- hexagonal BeLiP [No. 187]: HSE06 (remark: doubtful: it includes the strain energy of another functional's geometry) enthalpy of formation -0.55 eV/atom
- monoclinic Ga4TeSeS2 [No. 8], +2% biaxial strain parallel to (100): HSEsol computed bandgap 1.19 eV
- hexagonal ZnMg2Te3 [No. 193]: PBEsol (remark: without LO-TO splitting) highest optical phonon frequency at Γ 279 cm-1
- monoclinic InCsCl2 [No. 15], at the lattice parameters of CsInBr2: r2SCAN (remark: without LO-TO splitting) highest optical phonon frequency at Γ 165 cm-1
- tetragonal ScCuTe2 [No. 122]: PBEsol lowest ω_opt(Γ) (< 0 if imaginary) 38.99 cm-1
- MgCd3Se3Te [P3m1], on the lattice of MgZn3Se3Te: HSE06 computed lowest direct bandgap 1.364 eV
- rhombohedral RhNaO2 [No. 160]: revTPSS computed lowest direct bandgap 1.423 eV; vs observed: RhNaO2 (R-3m): band gap 1.8 eV (298 K, UV-vis diffuse reflectance)
- cubic CdCu4Sc [No. 216]: HSE06 D(E) averaged from about 0.2 eV below to about 0.2 eV above EF 0.381 states/eV per atom
- cubic ZnPtHfMg [No. 216], +0.75% biaxial strain parallel to (001): PBEsol lowest ω_opt(Γ) (< 0 if imaginary) 95.38 cm-1
- tetragonal NbScAs [No. 129]: PBEsol bulk modulus B0 134 GPa
- monoclinic BiSbTe2I2 [No. 6]: rVV10 enthalpy of formation -0.48 eV/atom
- Ti2VRh [P4/mmm]: optPBE-vdW atomic volume 15.0 Å^3/atom